Simulation summary

[r2SCAN+rVV10] rhombohedral Al₂La₂Si₂As(011̄8) slab (R3̄m, No. 166): vacuum work function = 3.9 eV
[r²SCAN] cubic CuNi₄Zr (F4̄3m, No. 216): spin polarization P of the electric current (P < 0 for minority spin) = 0.00 %, minimum plasma frequency over all directions = 3.81 eV, ωp (maximum over directions) = 3.81 eV, ρλ product = 11.9 10⁻¹⁶ Ω m², ρλ figure of merit along the optimum axis = 11.9 10⁻¹⁶ Ω m², highest ρλ among the transport axes = 11.9 10⁻¹⁶ Ω m²
[GGA-PBEsol] Na2Mo2O7 (C2/m): mass per unit volume = 3.38 g/cc, decomposition energy ΔEd (compound minus competing phases) = 24 meV per atom; vs experiment: Na2Mo2O7 (orthorhombic, Cmce): density = 3.53 g/cm³
[HSE06] cubic SrGeO₃ (Pm3̄m, No. 221): calculated band gap = 2.0 eV; vs experiment: band gap = 2.8 eV (cubic perovskite)
[r2SCAN+U+rVV10] monoclinic Co₂TcO₇H₃ (P2₁/m, No. 11): mass per unit volume = 3.50 g/cc, decomposition energy ΔEd (compound minus competing phases) = 24 meV per atom
[r²SCAN] W2O7 (R3), (10-11) surface (remark: may be polar): E_surf = 0.6 J/m²
[r²SCAN] cubic Sr₅Ba₄B₆N₁₂ (P4̄3m, No. 215): ε_elec from r2SCAN = 4.00
[r²SCAN] orthorhombic VMg₂O₃ (Immm, No. 71): magnetization M = 0.0 μB/atom
[r²SCAN] tetragonal Yb₄SiTe₂ (I4̄2d, No. 122): calculated band gap = 0.3 eV
[r2SCAN+rVV10] orthorhombic Sn₂Se₃ (Pnma, No. 62): formation energy from the elements = -0.4 eV/atom
[r²SCAN] rhombohedral PtPdRu₈ (R3m, No. 160): magnetization M = 0.0 μB/atom
[r²SCAN] Y3BO6 (Cmc21): atomic volume = 12 Å3/atom
[r²SCAN] orthorhombic Y₂O₂Te (Amm2, No. 38): mass per unit volume = 5.49 g/cc, decomposition energy ΔEd (compound minus competing phases) = 28 meV per atom, cohesive energy per atom = 6.47 eV/atom
[r²SCAN] trigonal ReNa₃O₅ (P3₁21, No. 152): magnetization M = 0.0 μB/atom
[HSEsol] orthorhombic Mg₃CuYS₅ (Pnnm, No. 58): formation energy from the elements = -1.6 eV/atom
[r²SCAN] monoclinic Pt₂Ca₅ (C2/c, No. 15): magnetization M = 0.0 μB/atom
[r²SCAN] tetragonal Ga₂ZnSiP₄(101) slab (I4̄2m, No. 121): E_surf = 1.2 J/m²
[r²SCAN] monoclinic Y₃SiTe₂ (C2/m, No. 12): G = 41 GPa, Young's modulus (Y) = 101 GPa
[r²SCAN] rhombohedral Ni₃Sr₂(0001) slab (R3̄m, No. 166): E_surf = 0.4 J/m²
[r2SCAN+rVV10] monoclinic Zn₂P₂S₆ (C2/c, No. 15): formation energy from the elements = -0.5 eV/atom
[r²SCAN] tetragonal PdNb₁₁ (P4/mmm, No. 123): formation energy from the elements = -0.1 eV/atom
[r²SCAN] orthorhombic HfRbAsS (Pmmn, No. 59): calculated band gap = 0.0 eV
[r²SCAN] orthorhombic Ir₂OsTa (Cmcm, No. 63): bulk elastic modulus = 352 GPa
[r2SCAN+rVV10] orthorhombic Ca₂SrGeI₂ (Fddd, No. 70): mass per unit volume = 3.96 g/cc, decomposition energy ΔEd (compound minus competing phases) = 31 meV per atom, cohesive energy per atom = 3.53 eV/atom